BaCu6P2 in I4/mmm by r2SCAN+rVV10 => average volume per atom 15.7 Å³ per atom
lanthanum gold silicide (LaAu2Si2) in I4/mmm by r2SCAN+rVV10 => average volume per atom 19.4 Å³ per atom [lab value: volume 19.15 Å³/atom (diffraction)]
cesium lanthanum sulfide (CsLaS2) in R-3m by r2SCAN+rVV10 => average volume per atom 32.3 Å³ per atom
cesium lithium rhodium bromide (Cs2LiRhBr6) in P-3m1 by r2SCAN+rVV10 => average volume per atom 30.2 Å³ per atom
barium cadmium thallium hydride (BaCdTlH) in P4/nmm by rev-vdW-DF2 => average volume per atom 25.4 Å³ per atom
Nb2O3Br4 in C2 by r2SCAN+rVV10 => average volume per atom 24.0 Å³ per atom
intermetallic Li2BaPb in F-43m by DFT (r2SCAN) => average volume per atom 30.5 Å³ per atom
potassium gold carbide (K3Au2C6) in P-3m1 by r2SCAN+rVV10 => average volume per atom 19.9 Å³ per atom